Computed values

formula	symmetry	system	method	remark	result	experiment
Ga1 S9 Sb1 Sm4	Aea2, no. 41	-	DFT-PBEsol	-	lattice constant a 13.546 Å; lattice constant c 14.144 Å	a = 13.64, b = 13.983, c = 14.166 Å (293 K, diffraction, on the paper's own axes)
YAG (Y3Al5O12)	Ia-3d	-	PBE0	-	isotropic shear modulus 113 GPa; isotropic Young's modulus 283 GPa; isotropic Poisson's ratio 0.247; elastic constant C11 334 GPa; elastic constant C12 113 GPa; elastic constant C13 113 GPa	shear modulus 114 GPa (single crystal, 295 K, from measured single-crystal elastic constants), Young's modulus 300 GPa (ceramic), Poisson's ratio 0.25 (garnet, single crystal, laser rod material), C11 334 GPa (295 K), C12 111 GPa (single crystal, 300 K)
Ba3 Ho2 P4 S16	Pbcn, no. 60	on the r2SCAN structure	DD-r2SCANH	4f levels left out	calculated least direct gap 4.11 eV	-
strontianite (strontium carbonate)	-	-	BLYP	-	bulk modulus 54 GPa	bulk modulus 59 GPa (strontianite (aragonite type), single crystal, 298 K, adiabatic, from single-crystal stiffnesses, Brillouin spectroscopy)
erbium monosilicide (ErSi)	Cmcm, no. 63	-	r2SCANh	-	volume 21 Å³/atom	volume 20.49 Å³/atom (diffraction)
chalcopyrite-type zinc tin antimonide	-	-	DFT-HSE06	-	calculated band gap 0.5 eV	band gap 0.4 eV (chalcopyrite)
Ti3GeC2	P63/mmc	-	PET-OMat, Reuss's bound at 300 K, on a structure that the potential relaxed and DFT didn't	-	bulk modulus 161 GPa	bulk modulus 179 GPa (anvil cell compression)
molybdenum oxydichloride (MoOCl2)	C2/m, no. 12	-	HSE06+D3	-	formation energy -1.3 eV/atom	formation enthalpy -126 kcal/mol (298 K)
Fe2 Ta1	P6_3/mmc, no. 194	-	optB86b-vdW	-	volume 13 Å³/atom	-
1T-platinum disulfide	P-3m1, no. 164	-	rVV10	without LO-TO splitting	highest zone-center phonon frequency 319 cm-1	PtS2 (P-3m1): highest zone-centre phonon 343 cm⁻¹ (film, Raman)
B1 Pt2	P6_3/mmc, no. 194	-	r2SCAN+rVV10, corrected for spin-orbit coupling	-	formation energy -0.2 eV/atom	-
L12 Pd3Sn	Pm-3m, no. 221	-	DFT-PBEsol	-	lattice constant a 3.974 Å	a = 3.978 Å (ordered Cu3Au type)
rock-salt manganese(II) oxide	Fm-3m, no. 225	-	PBE+D3	D3 may have made this false	formation energy -1.4 eV/atom	formation enthalpy -92 kcal/mol (manganosite, 298 K)
pyrite-type manganese ditelluride	-	-	optB86b-vdW	in its own antiferromagnetic order	net magnetic moment 0.0 μB/atom	-
NaClO3	P213	-	PBE0	of the electrons alone, at long wavelengths	refractive index 1.48; birefringence 0.000	refractive index 1.515
orthorhombic copper monotelluride	-	-	BLYP	-	volume 52 Å³/atom	volume 21.37 Å³/atom (diffraction)
selenium tetrachloride (SeCl4)	C2/c, no. 15	-	DFT-HSE06	it relaxed far from the starting structure	volume 36 Å³/atom	volume 27.18 Å³/atom (diffraction)
Eu1 Mg2 Sb2	P-3m1, no. 164	-	LAK	-	formation energy -0.7 eV/atom	-
boron subphosphide (B6P)	R-3m, no. 166	on the r2SCAN structure	DD-r2SCANH	-	calculated least direct gap 3.59 eV	-
tetragonal WSi2	I4/mmm	-	rev-vdW-DF2	-	isotropic shear modulus 190 GPa; isotropic Young's modulus 443 GPa; isotropic Poisson's ratio 0.164; elastic constant C11 423 GPa; elastic constant C12 117 GPa; elastic constant C13 92.8 GPa	shear modulus 204 GPa, Young's modulus 468 GPa, Poisson's ratio 0.15 (single crystal, ultrasonic pulse echo at room temperature), C11 442.8 GPa, C12 121.7 GPa, C13 81 GPa
ZnAl2O4 spinel	Fd-3m	-	r2SCAN+D4	-	calculated band gap 4.8 eV	-
CaZn2N2	P-3m1	-	DFT-PBE	-	formation energy -0.4 eV/atom	-
enargite-type copper thiophosphate	-	-	vdW-DF3-opt2	-	calculated least direct gap 1.00 eV	-
Ba2 Bi1 Fe1 S5	Pnma, no. 62	-	HSEsol	-	formation energy -1.4 eV/atom	-